First-principles data

rhombohedral W3Ru8Al in #160 / GGA-PBEsol / DOS within ~0.4 eV of E_F 1.157 states/eV per atom
orthorhombic ordered Ta0.5Nb0.5N in #40, ε_biax = +0.8% in the (100) plane / MACE-MPA-0 (machine-learned potential) / volume 11.0 Å³ per atom
tetragonal MoWO5 in #107 / GGA-PBEsol / DOS within ~0.2 eV of E_F 0.394 states/eV per atom
trigonal CrMoN2 in #164, uniaxial strain ∥ [1-100]: +0.75% / PET-OMat-S (machine-learned potential) / strain energy 0.472 meV atom⁻¹ / σ (uniaxial, tension positive) 2.255 GPa
trigonal ordered Sn0.125Si0.875 in #156, uniaxial strain ∥ [0001]: +1.2% / GGA-PBEsol / volume 21.7 Å³ per atom
cubic Hf4Ni7Ge6 in #229 / PET-OMat-S (machine-learned potential) / volume 14.5 Å³ per atom
NaCl-type InTe, ε_biax = -3.6% in the (001) plane / r²SCAN / frequency of the lowest Γ-point optical mode (negative values denote imaginary frequencies) -30.15 cm⁻¹
lanarkite-type Pb2MoO5, uniaxial strain ∥ [100]: +2% / HSE06@PBE / theoretical energy gap 3.89 eV; vs observed: unstrained Pb2MoO5 (C2/m): band gap = 4.25 eV (single crystal, optical absorption edge)
Ni2GeSi in Pmm2, +1.6% uniaxial strain along [100] / DFT-LDA / theoretical energy gap 0.00 eV
cubic K2CuBiBr6 in #225 / RPBE / volume 34.9 Å³ per atom
L10 PtHg / MACE-MPA-0 (machine-learned potential) / volume 18.1 Å³ per atom; vs observed: volume = 16.88 Å³/atom (diffraction)
InSbTe3, sheet, +2% uniaxial strain along a shortest lattice vector / PBE+D3 (remark: doubtful) / ionization potential (IP) 4.89 eV
HfSiC2 in P63mc, P3m1 order with 50% unlike pairs / MACE-MPA-0 (machine-learned potential) / volume 13.5 Å³ per atom
AuCu3-type YSn3 / GGA-PBE / volume 26.3 Å³ per atom
InPbSi in P63/mmc / DFT-LDA / volume 23.0 Å³ per atom
tetragonal Cu2PbGeS4 in #82, ε_biax = -2.4% in the (001) plane / HSE / theoretical smallest direct gap 2.089 eV; vs observed: unstrained Cu2PbGeS4 (P31): smallest direct gap = 1.78 eV (powder, diffuse reflectance)
tetragonal BaLaGaO4 in #107 / GGA-PBE / frequency of the lowest Γ-point optical mode (negative values denote imaginary frequencies) 59.35 cm⁻¹
tetragonal Ca2SnPBr3 in #123 / GGA-PBEsol / volume 28.6 Å³ per atom
trigonal BaCd2CSe in #156 / GGA-PBE (remark: doubtful) / G_Hill 26.19 GPa / E_VRH 66.75 GPa / C11 79.25 GPa / C12 35.04 GPa / C13 31.71 GPa / C33 88.35 GPa
monoclinic MgSn5O6 in #8, pressure: 10 GPa / HSE / theoretical smallest direct gap 0.951 eV
tetragonal Mo4O5 in #87 / revPBE (remark: doubtful: the cell's symmetry or starting geometry may have kept it from a lower structure) / DOS within ~0.2 eV of E_F 0.672 states/eV per atom
cubic ordered InSb0.75P0.25 in #215 / PET-OMAD-S (machine-learned potential) (remark: without LO-TO splitting) / ω_max(Γ) 277 cm⁻¹
tetragonal ordered Sc0.5Al0.5N in #123 / GGA-PBE / hole effective mass (harmonic mean over directions) 0.293 m₀
ferroelectric LiNbO3 / GGA-PBEsol / unit-cell edge length a 5.134 Å / length of lattice vector c 13.83 Å / theoretical density 4.667 g/cm³ / mean nearest-neighbour distance 1.917 Å / smallest first-neighbour distance of niobium 1.884 Å / d_max from Nb to its first coordination shell 2.115 Å; vs observed: a = 5.148, c = 13.863 Å (single crystal, congruent composition), density = 4.63 g/cm³ (single crystal)